Computed values

We ran r²SCAN+rVV10 on C2H6N4S (No. 2) and found that its bulk modulus B0 is 14 GPa.

We ran r²SCAN on Zr3Co3Ga (No. 63) and found that its bulk modulus B0 is 158 GPa.

We ran r²SCAN+U on CuCr3O8 (C2/m) and found that its bulk modulus B0 is 69 GPa.

We ran r²SCAN on NiRhAs (No. 129) and found that its bulk modulus B0 is 208 GPa.

We ran r²SCAN+rVV10 on AgBSe2 (No. 12) and found that its bulk modulus B0 is 18 GPa.

We ran r²SCAN+rVV10 on C12H14N2O6P2Zn (No. 2) and found that its bulk modulus B0 is 23 GPa.

We ran r²SCAN on LaAgOTe (No. 129) and found that its bulk modulus B0 is 67 GPa.

We ran r²SCAN+U on MnInCrO4 (No. 74) and found that its bulk modulus B0 is 162 GPa.

When CaTaGe (No. 129) is calculated with r²SCAN, the bulk modulus B0 is 68 GPa.

We ran r²SCAN on SrPdF4 (No. 140) and found that its bulk modulus B0 is 73 GPa.

We ran r²SCAN on Mg2Ag6Al (P42/mnm) and found that its bulk modulus B0 is 91 GPa.

We ran r²SCAN+rVV10 on C7H4AgBrO3 (No. 14) and found that its bulk modulus B0 is 20 GPa.

When Ti2Pd3Pt3 (No. 194) is calculated with r²SCAN, the bulk modulus B0 is 229 GPa.

We ran r²SCAN on ScPt2In (Fm-3m) and found that its bulk modulus B0 is 158 GPa.

When Cr2Fe5SiB2 (No. 127) is calculated with r²SCAN, the bulk modulus B0 is 186 GPa.

When Cr6C2N (No. 162) is calculated with r²SCAN, the bulk modulus B0 is 163 GPa.

When MnGaNbO6 (P42nm) is calculated with r²SCAN+U, the bulk modulus B0 is 230 GPa.

When CsGaH4 (No. 62) is calculated with r²SCAN, the bulk modulus B0 is 9 GPa.

We ran r²SCAN on Ca2RhGa6 (No. 12) and found that its bulk modulus B0 is 78 GPa.

We ran r²SCAN on La6Mg23Bi (No. 225) and found that its bulk modulus B0 is 39 GPa.

We ran r²SCAN+U on CrMoO3 (No. 148) and found that its bulk modulus B0 is 214 GPa.

When Cu7Zn (No. 225) is calculated with r²SCAN, the bulk modulus B0 is 156 GPa.

We ran r²SCAN+rVV10 on Cs3Ca2I2Br5 (I4/mmm) and found that its bulk modulus B0 is 19 GPa.

We ran r²SCAN on Ti3NbAu2C2 (P3m1) and found that its bulk modulus B0 is 179 GPa.

Experimentally, Dy2Ti2O7 (Fd-3m) has a bulk modulus of 197 GPa (single crystal, resonant ultrasound spectroscopy). When Dy2Ti2O7 (Fd-3m) is calculated with r²SCAN, the bulk modulus B0 is 208 GPa.

We ran r²SCAN+rVV10 on Be2Br3Cl (No. 8) and found that its bulk modulus B0 is 12 GPa.

We ran r²SCAN on MnCo4Ni4 (No. 139) and found that its bulk modulus B0 is 200 GPa.

In experiments on Cs2SnBr6 (Fm-3m), the bulk modulus is 11 GPa (powder, synchrotron X-ray diffraction to 20 GPa). We ran r²SCAN+rVV10 on vacancy-ordered double perovskite Cs2SnBr6 (No. 225) and found that its bulk modulus B0 is 15 GPa.

When LaYRhCu (No. 38) is calculated with r²SCAN, the bulk modulus B0 is 72 GPa.

When Zr4RhCu (No. 97) is calculated with r²SCAN, the bulk modulus B0 is 126 GPa.

When Ba6IrCu (No. 148) is calculated with r²SCAN, the bulk modulus B0 is 12 GPa.

When Ca2IrCu3Ge4 (No. 115) is calculated with r²SCAN, the bulk modulus B0 is 98 GPa.